DFT results

* Co1 Ge1 Mn1 (Pnma): PBEsol magnetic moment per atom 1.2 μ_B/atom; vs experiment: saturation moment per atom = 1.29 μB (polycrystal, 2 K, magnetometry to 7 T)
* At1 I3 N4 Zr4 (Pmm2): HSE06+D3(BJ) (remark: doubtful: it includes the strain energy of another functional's geometry) relative energy vs. Fmm2 ordering 0.360 meV per atom